Crystal & Space group & System & Theory & Remark & Result & observed \\
\hline
Hf5Nb2Te4 & I4mm & - & PBE & - & V/N 25.1 Å3/atom & - \\
rock-salt SnTe & - & - & rev-vdW-DF2 & - & V/N 32.4 Å3/atom & volume 31.55 Å³/atom (diffraction) \\
Rb2LaSbSe4 & Cm & - & r²SCAN & - & V/N 33.0 Å3/atom & - \\
TlCoMn3O8 & R-3m & - & r²SCAN+rVV10 & - & net magnetization 0.46 μB/atom & - \\
CsBiMgF6 & F-43m & - & HSE06 & - & calculated direct band gap 6.97 eV; theoretical density 4.94 g/cm3; ΔE vs. competing phases 65 meV atom⁻¹ & - \\
RbNdSe2 & R-3m & - & r²SCAN+rVV10 & 4f moments left out & net magnetization 0.00 μB/atom & - \\
YRuSi & P4/nmm & no spin & r²SCAN & - & B_0 111 GPa & - \\
MgZrF6 & Fm-3m & - & r²SCAN+rVV10 & - & V/N 15.8 Å3/atom & - \\
Mg2NiN2 & I4/mmm & - & PBE & - & theoretical density 3.90 g/cm3; ΔE vs. competing phases 120 meV atom⁻¹; crystal binding energy relative to isolated atoms 4.03 eV atom⁻¹; density of states at the Fermi energy 0.29 per eV per atom & - \\
RbAgThTe3 & Cmcm & - & PBE & - & calculated direct band gap 1.43 eV & - \\
TlFeO2 & R-3c & - & r²SCAN+U & - & maximum on-site magnetic moment 3.67 μB; spontaneous magnetization 0.00 T; E(lowest non-FM order) − E(FM) -311 meV per magnetic atom & - \\
SrTi2O4 & Cmcm & - & r²SCAN & - & theoretical density 5.14 g/cm3; ΔE vs. competing phases 112 meV atom⁻¹; crystal binding energy relative to isolated atoms 6.37 eV atom⁻¹ & - \\
Mg3PN & I4/mcm & - & r²SCAN+rVV10 & - & formation energy per atom -0.93 eV atom⁻¹ & - \\
FeRhGe & F-43m & - & r²SCAN & - & calculated electronic band gap 0.00 eV & - \\
NiSi2P3 & Imm2 & - & r²SCAN & - & net magnetization 0.00 μB/atom & - \\
KLi4Br5 & P21 & compare: mixture & LDA & - & V_LDA 25.80 Å3/atom; LDA formation energy -1.582 eV atom⁻¹ & - \\
Cd2Zn2TlAs3 & P63/mmc & - & r²SCAN+rVV10 & - & V/N 24.0 Å3/atom & - \\
Sc4OsCl4 & C2/c & - & r²SCAN & - & current spin polarization along the optimal direction 0.0 %; maximum altermagnetic spin splitting 0.00 eV; average altermagnetic spin splitting 0.000 eV & - \\
CaMn2O4 & I41/a & - & r²SCAN+U+rVV10 & - & V/N 11.5 Å3/atom & CaMn2O4 (Pbcm): volume 10.89 Å³/atom (293 K, diffraction) \\
Cr2MoO6 & P42/mnm & - & r²SCAN+U & - & V/N 10.3 Å3/atom & - \\
AgCrSe2 & R3m & transition: Curie & r²SCAN fit to orders & - & paramagnetic Curie temperature θ_p by total-energy mapping of magnetic orders 313 K; magnon bandwidth from energy mapping 89 meV; spin stiffness D (fit to magnetic orderings) 80 meV Å² & - \\
Cu2CrVO4 & P2/m & - & r²SCAN+U & - & calculated direct band gap 1.25 eV & - \\
Mo2O3 & Pbcn & - & r²SCAN+U & - & maximum on-site magnetic moment 1.69 μB; spontaneous magnetization 0.00 T & - \\
FeOF & Cmmm & - & r²SCAN+U & - & maximum on-site magnetic moment 3.96 μB; spontaneous magnetization 0.00 T; E(lowest non-FM order) − E(FM) -201 meV per magnetic atom & FeOF (tetragonal, P42/mnm): ordered moment 4.8 μB (for Fe, neutron diffraction) \\
Li3Ga3Te2O12 & P2 & - & r²SCAN & - & theoretical density 5.08 g/cm3; ΔE vs. competing phases 105 meV atom⁻¹; crystal binding energy relative to isolated atoms 4.28 eV atom⁻¹ & - \\
Na4CoO4 & P21/c & - & r²SCAN & - & formation energy per atom -1.49 eV atom⁻¹ & - \\
spinel HgIn2S4 & - & - & HSE06 with spin-orbit coupling & - & offset of the lowest direct bandgap above the fundamental bandgap (HSE06 hybrid functional with spin–orbit interaction) 0.24 eV; spin–orbit lowering of the HSE06 gap E_g 0.00 eV & - \\
TaW6Os2Ga & R3m & - & r²SCAN & - & B_0 305 GPa & - \\
SnNb3S6 & P-31m & - & r²SCAN & - & net magnetization 0.00 μB/atom & - \\
Li3AlSiO5 & P21 & - & r²SCAN+D4 & - & formation energy per atom -2.86 eV atom⁻¹ & - \\
AgHS & P213 & - & HSE06 & - & calculated direct band gap 3.03 eV & - \\
Ni(VO)2(PO4)2 & P21/c & - & r²SCAN+U & - & V/N 11.2 Å3/atom & - \\